In experiments on Rb2ZrCl4Br2 (alloy, Fm-3m), the optical gap is 3.78 eV (optical band gap).
Q: What does r2SCAN give for Rb2ZrCl4Br2 in I4/m?
A: The calculated direct band gap is 3.642 eV.

Task: estimate the PBEsol+DMFT result for C2 V1 Zr3 in #194 (remark: not the ground state).
Answer: highest long-lived on-site d-electron moment in the paramagnetic (PM) phase 2.281 Bohr magnetons and largest equal-time local magnetic moment of any d shell 2.865 Bohr magnetons